{"formula": "orthorhombic BeIrSbS2", "sg": "Pca21, #29", "xc": "r2SCAN+rVV10", "density [g/cm³]": 7.56, "cohesive energy [eV/atom]": 4.89}
{"formula": "monoclinic Na4CrSbO6", "sg": "C2, #5", "xc": "r2SCAN+U, with HSE06's ε∞", "largest coupling of a longitudinal thickness vibration [%]": 0.4, "largest longitudinal piezoelectric voltage coefficient [mV m/N]": 17.2, "largest harvesting figure e31,f²/ε [GPa]": 0.8, "largest coupling of a shear thickness vibration [%]": 0.5}
{"formula": "AcZnAsO", "sg": "P4/nmm", "case": "temperature: 300", "xc": "DFT-HSE06", "lattice thermal conductivity along c at 300 K by the Boltzmann equation in HSE06 [W/(m K)]": 2.44}
{"formula": "Zn2PI", "sg": "Pna21", "xc": "DFT-HSE06", "calculated least direct gap [eV]": 2.95}
{"formula": "tetragonal Cd2GeSiP4", "sg": "I-4, #82", "xc": "HSE06+D3", "net magnetic moment [μB per atom]": 0.00}
{"formula": "orthorhombic Cu5Te4", "sg": "Pmm2, #25", "case": "wavelength: 633, thickness: 10", "xc": "r2SCAN, from the optical spectrum", "plasma energy of the free electrons [eV]": 4.04}
{"formula": "Sb2Te3", "sg": "P63mc", "case": "temperature: 600, bands: hse06, carriers: holes, doping: 19", "xc": "strained cells' stresses (r2SCAN+rVV10)", "longitudinal modulus, as AMSET was given it [GPa]": 55}
{"formula": "monoclinic Bi2WO6", "sg": "C2/c, #15", "xc": "DFT-r2SCAN", "volume [Å³ per atom]": 14.8, "experiment": "Bi2WO6 (Pca21): volume 13.55 Å³/atom (diffraction)"}
{"formula": "eskolaite (Cr2O3)", "case": "gap: own, wavelength: 193, thickness: 500", "xc": "r2SCAN with independent particles and r2SCAN's gap", "spread of the onset of absorption between polarisations [eV]": 0.02, "absorption coefficient at 193 nm [per μm]": 100.13, "limiting solar efficiency of a film 500 nm thick [%]": 9.5, "electronic permittivity by independent particles": 6.57, "experiment": "electronic permittivity 6.5 (square of refractive index)"}
{"formula": "AgScS2", "sg": "I41md", "xc": "r2SCAN+rVV10", "net magnetic moment [μB per atom]": 0.00}
{"formula": "NiPd3Cu4", "sg": "Im-3m", "xc": "DFT-r2SCAN", "volume [Å³ per atom]": 12.8}
{"formula": "orthorhombic NaTiPdAgBi2(100) surface", "sg": "I212121, #24", "xc": "DFT-r2SCAN", "work function [eV]": 3.73}
{"formula": "cubic Au3Ge5P6(100) surface", "sg": "I-43m, #217", "xc": "r2SCAN+rVV10", "remark": "may be polar", "surface energy [J/m²]": 1.07}
{"formula": "cubic Cu3BS4", "sg": "P-43m, #215", "xc": "DFT-r2SCAN", "width of the clear window above the lowest plasmon [eV]": 0.00, "width of the hyperbolic range of photon energy [eV]": 0.00, "chroma C*": 33, "lightness L*": 48, "redness a*": 29, "yellowness b*": 16}
{"formula": "orthorhombic Hf2ZrN4", "sg": "Cmcm, #63", "xc": "derived from AMSET without the carriers' screening of phonons (r2SCAN's bands fitted to HSE06's, with spin-orbit coupling), and from the phonons' Boltzmann equation (r2SCAN)", "peak figure of merit with electrons at 300 K for the calculated lattice": 0.02}
{"formula": "orthorhombic MnGe7O16", "sg": "Immm, #71", "xc": "DFT-HSE06", "net magnetic moment [μB per atom]": 0.00}
{"formula": "orthorhombic V2SiO5", "sg": "Fddd, #70", "case": "temperature: 600", "xc": "DFT-HSE06", "remark": "without scattering by spins", "lattice thermal conductivity in its best direction at 600 K by the Boltzmann equation in HSE06 [W/(m K)]": 9.55, "mean lattice thermal conductivity with one isotope of each element at 600 K by the Boltzmann equation in HSE06 [W/(m K)]": 7.60, "lattice thermal conductivity along a at 600 K by the Boltzmann equation in HSE06 [W/(m K)]": 9.55, "lattice thermal conductivity along b at 600 K by the Boltzmann equation in HSE06 [W/(m K)]": 9.10, "lattice thermal conductivity along c at 600 K by the Boltzmann equation in HSE06 [W/(m K)]": 4.14}
{"formula": "rhombohedral FeCrO3", "sg": "R3c, #161", "xc": "r2SCAN+U, quasi-harmonic to first order", "mean linear thermal expansion at 300 K by r2SCAN+U [10⁻⁶/K]": 5.6, "mean linear thermal expansion from 300 to 1000 K by r2SCAN+U [10⁻⁶/K]": 7.2, "mean Grüneisen parameter at 300 K by r2SCAN+U": 1.19, "thermal pressure coefficient at 300 K by r2SCAN+U [MPa/K]": 3.66}
{"formula": "Sc4BeB3O2", "sg": "P-6m2", "xc": "DFT-r2SCAN", "density [g/cm³]": 3.88, "energy above competing phases [meV/atom]": 62, "cohesive energy [eV/atom]": 6.10, "states at Fermi level [per eV per atom]": 0.34}
{"formula": "rhombohedral Sr4Be2Al6O3(BO3)8", "sg": "R32, #155", "xc": "PBE0", "net magnetic moment [μB per atom]": 0.00}
{"formula": "La4Ga6O15", "sg": "Ima2", "xc": "Boltzmann equation in r2SCAN", "share of the lattice thermal conductivity that is tunnelling between modes at 300 K by the Boltzmann equation in r2SCAN [%]": 55.43, "mean width of the phonons, as a share of their frequency, in r2SCAN at 300 K [%]": 4.8}
{"formula": "rhombohedral TlBa6Zr6TaO21(40-41) surface", "sg": "R-3, #148", "xc": "DFT-r2SCAN", "surface energy [J/m²]": 1.37}
{"formula": "rhombohedral PbNb2O6", "sg": "R3m, #160", "xc": "r2SCANh", "net magnetic moment [μB per atom]": 0.00}
{"formula": "monoclinic MgSc2Hf2TiN6", "sg": "C2/m, #12", "xc": "DFT-r2SCAN", "contrast of the reflectance between polarisations at 555 nm [points]": 7}
{"formula": "Na7CN2", "sg": "C2/m", "xc": "r2SCAN, from the Fermi surface", "mean plasma frequency [eV]": 3.86}
{"formula": "orthorhombic InGaSe2S", "sg": "Cmc21, #36", "xc": "DD-r2SCANH with spin-orbit coupling", "excess of the least direct gap over the band gap by DD-r2SCANH [eV]": 0.01}
{"formula": "rhombohedral LiAlTi2O6", "sg": "R3, #146", "xc": "MPB, on r2SCAN with the gap of HSE06", "shortest wavelength at which a waveguide's dispersion is anomalous [nm]": 624}
{"formula": "rhombohedral Ti9PbTe", "sg": "R3m, #160", "xc": "a learned potential, on a structure that the potential relaxed and DFT didn't", "volume by a learned potential, on a structure that it relaxed and DFT didn't [Å³ per atom]": 17.94, "formation energy by a learned potential, on a structure that it relaxed and DFT didn't [eV per atom]": -0.043, "energy above rivals by a learned potential, on a structure that it relaxed and DFT didn't [meV per atom]": 161}
{"formula": "tetragonal Ag2MgSiTe4", "sg": "I-42m, #121", "case": "temperature: 300", "xc": "DFT-r2SCAN", "lattice thermal conductivity in its best direction at 300 K by the Boltzmann equation in r2SCAN [W/(m K)]": 1.28, "mean lattice thermal conductivity with one isotope of each element at 300 K by the Boltzmann equation in r2SCAN [W/(m K)]": 1.18, "share of the heat-carrying phonons' scattering that is by four-phonon collisions in r2SCAN at 300 K [%]": 25, "free path beyond which half of the heat is carried at 300 K by the Boltzmann equation in r2SCAN [nm]": 26.5, "lattice thermal conductivity along a at 300 K by the Boltzmann equation in r2SCAN [W/(m K)]": 1.28, "lattice thermal conductivity along b at 300 K by the Boltzmann equation in r2SCAN [W/(m K)]": 1.28}
{"formula": "Y2Zr3Ru2", "sg": "C2/c", "case": "(311) surface", "xc": "DFT-r2SCAN", "work function [eV]": 2.99}
{"formula": "tetragonal Sc2MgIr2Sb2(103) surface", "sg": "I-42d, #122", "xc": "DFT-r2SCAN", "remark": "may be polar", "surface energy [J/m²]": 1.21}
{"formula": "orthorhombic Ba2SiSb2As2", "sg": "Fdd2, #43", "xc": "DFT-r2SCAN", "volume [Å³ per atom]": 32.6}